Calculated properties

According to HSE06, trigonal HfN6Ti5 in P-3m1 has a computed band gap of 0.0 eV.
At the r²SCAN level, trigonal Ag2Al2Ga in P-3m1 (on the lattice of Pd2GaAl2) shows a computed band gap of 0.0 eV.
According to HSE06, tetragonal AgF4P in P4/mmm has a computed band gap of 2.8 eV.
According to HSE06, monoclinic AsGaIn2PSb in Cm (+1.12% shear strain between [100] and [010]) has a computed band gap of 0.5 eV.
According to r2SCAN+SOC, tetragonal Cu2ZnGeSe4 (copper zinc germanium selenide) in I-4 has a computed band gap of 0.3 eV. In experiments on it, the band gap is 1.38 eV (powder, diffuse reflectance).
At the LDA level, tetragonal AlClH in I4/mmm shows a computed band gap of 2.0 eV.
At the LDA level, Pt2AuHg3 in P4/mmm (at 3 GPa) shows a computed band gap of 0.0 eV.
According to sX-LDA, zinc-blende boron nitride has a computed band gap of 5.5 eV. Experimentally, it has a band gap of 6.4 eV (cubic).
At the HISS level, tetragonal As4Ga2SiZn in I-42m shows a computed band gap of 2.1 eV.
At the optB88-vdW level, hexagonal CuGe in P63/mmc shows a computed band gap of 0.0 eV.
According to HSE06, InGaSn2 in P4/mmm has a computed band gap of 0.0 eV.
At the GGA-PBEsol level, orthorhombic NbO5V in Pmn21 shows a computed band gap of 1.8 eV.
At the r2SCAN50 level, GeSiC2 in R3m (at 20 GPa) shows a computed band gap of 3.2 eV.
According to LDA, trigonal CrF6GeIn in P3 (-0.75% uniaxial strain along [11-20]) has a computed band gap of 1.6 eV.
According to HSE06, BaSrLaNbO6 in Cm has a computed band gap of 4.8 eV.
According to LDA, tetragonal CaCu4Mg2 in I4/mmm has a computed band gap of 0.0 eV.
According to HSE12s+SOC, Ti2Cu2C in R-3m (on the lattice of Ti2Au2C) has a computed band gap of 0.0 eV.
According to LDA, orthorhombic Ca2SnTe3 in Immm (-2% uniaxial strain along [010]) has a computed band gap of 1.2 eV.
According to r2SCAN+SOC, triclinic BrLuMoO4 in P-1 (+1.6% uniaxial strain along [001], other dimensions held) has a computed band gap of 2.5 eV.
According to GGA-PBEsol, Ta4Cr3 in I4/mmm has a computed band gap of 0.0 eV.
At the mBJ level, monoclinic Ba2BiO6Ta shows a computed band gap of 3.4 eV. Measurements on Ba2BiO6Ta (R-3) find a band gap of 3.2 eV (film, 40 nm, optical absorption).
At the GGA-PBEsol level, trigonal HfPtS6V in P3m1 (on the lattice of HfNbPtS6) shows a computed band gap of 0.0 eV.
At the rSCAN level, L12 Pd3Sn in Pm-3m (+1% biaxial strain in the (110) plane) shows a computed band gap of 0.0 eV.
At the GW (G0W0 from HSE06) level, wurtzite BeO in P63mc (+2% uniaxial strain along [1-100]) shows a computed band gap of 11.0 eV. Experimentally, unstrained BeO (bromellite, P63mc) has a band gap of 10.2 eV.
According to DSH, monoclinic Al2B2GaP5 in Cm (+4.5% uniaxial strain along [010], other dimensions held) has a computed band gap of 1.6 eV.
At the HSE06 level, orthorhombic BiTa5 in Cmmm shows a computed band gap of 0.0 eV.
According to HSE06, hexagonal AsNbNi in P-62m (on the lattice of MoNiAs) has a computed band gap of 0.0 eV.
At the GW (G0W0 from r2SCAN) level, half-Heusler IrSbTi shows a computed band gap of 1.3 eV. When IrSbTi (F-43m) is measured, the optical gap is 2.4 eV (diffuse reflectance).
According to WC, Co2FePd5 in I4/mmm has a computed band gap of 0.0 eV.
At the DD-RSH-CAM level, trigonal O8SnSrV2 in P-3m1 (-4.5% biaxial strain in the (11-20) plane) shows a computed band gap of 6.8 eV.
According to HSE06, monoclinic As3B3GaSb in Cm has a computed band gap of 0.0 eV.
At the HSE06 level, NiB2 in P63/mmc shows a computed band gap of 0.0 eV.